Computed values

hexagonal WC (P-6m2), +3% biaxial strain in the (11-20) plane; AM05; volume per atom 10.7 Å³ per atom; vs experiment: unstrained WC (P-6m2): volume = 10.32 Å³/atom (diffraction)
Mo₂YLaN₆ (Amm2, no. 38); PBEsol; electron band mass 1.14 mₑ
AlAuBa₂O₄ (P4/mmm, no. 123); LAK (remark: doubtful: it includes the strain energy of another functional's geometry); formation enthalpy -2.57 eV per atom
NiTiGe (P4/nmm, no. 129); r²SCAN; volume per atom 13.9 Å³ per atom
Zn3CdC4N8 (R-3m); DD-r2SCANH; calculated E_g 4.03 eV
PtLi₂Na₂O₄ (C2/m, no. 12); SevenNet-0 (machine-learned potential); volume per atom 11.7 Å³ per atom
AuTeH (P1̄, no. 2); LDA (remark: doubtful: it includes the strain energy of another functional's geometry); formation enthalpy 0.02 eV per atom
paramontroseite VO₂, +3.6% shear strain between [001] and [100]; BEEF-vdW; magnetic moment per atom 0.33 μ_B/atom
Ir₂CoV₃ (C2/m, no. 12); AM05 (remark: doubtful: it includes the strain energy of another functional's geometry); alloy formation enthalpy from the P4/mmm parent compounds VIr and VCo -2.465 meV per atom
elpasolite LuNaCs₂F₆; r²SCAN; frequency of the highest optical mode at Γ in the computed cell 479.0 cm^-1
NiCuGe₃O₈ (Cm, no. 8), -2.25% biaxial strain in the (100) plane; r²SCAN (remark: without LO-TO splitting); highest Γ-point phonon frequency 767 cm^-1
NiCu₅Pt₂ (I4/mmm, no. 139), +1% biaxial strain in the (100) plane; r²SCAN; lattice constant c 7.440 Å; ρ 12.73 g/cm3; avg. NN distance r_NN 2.568 Å; minimum first-shell distance around Cu 2.568 Å; largest Cu–ligand distance in the first coordination shell 2.617 Å; ε_⊥ (normal to the (100) plane) -0.894 %